{"compound": "SnSiO4", "space_group": "I41md", "method": "DFT-PBEsol", "atomic volume [Å³ per atom]": 10.0}
{"compound": "Y2InAlO6", "space_group": "R3", "method": "DFT (LDA)", "atomic volume [Å³ per atom]": 11.9}
{"compound": "HfCaSi2", "space_group": "No. 38", "method": "DFT (LDA)", "atomic volume [Å³ per atom]": 18.6}
{"compound": "Pd3PtGe4", "space_group": "No. 36", "method": "DFT (r2SCAN)", "atomic volume [Å³ per atom]": 16.2}
{"compound": "Ni12AlGaSi2", "space_group": "I4/mmm", "method": "PET-OMat-S (machine-learned potential)", "atomic volume [Å³ per atom]": 11.0}
{"compound": "AuZr4P", "space_group": "No. 124", "method": "PET-OMAD-S (machine-learned potential)", "atomic volume [Å³ per atom]": 19.3}
{"compound": "HgZn5S6", "space_group": "No. 6", "method": "MS2", "atomic volume [Å³ per atom]": 20.6}
{"compound": "ordered Ge1.5Si3.5C", "space_group": "No. 8", "method": "DFT (r2SCAN)", "atomic volume [Å³ per atom]": 17.0}
{"compound": "cubic strontium titanium trioxide", "space_group": "No. 221", "experiment": "volume = 11.91 Å³/atom (diffraction)", "method": "DFT-PBE", "atomic volume [Å³ per atom]": 12.2}
{"compound": "Sc2GaAl3N6", "space_group": "C2/m", "method": "MACE-MPA-0 (machine-learned potential)", "atomic volume [Å³ per atom]": 9.9}
{"compound": "gudmundite (FeSbS)", "experiment": "volume = 16.59 Å³/atom (diffraction)", "method": "SevenNet-l3i5 (machine-learned potential)", "atomic volume [Å³ per atom]": 16.7}
{"compound": "HgLu2S4", "space_group": "No. 227", "method": "DFT-PBEsol", "atomic volume [Å³ per atom]": 23.6}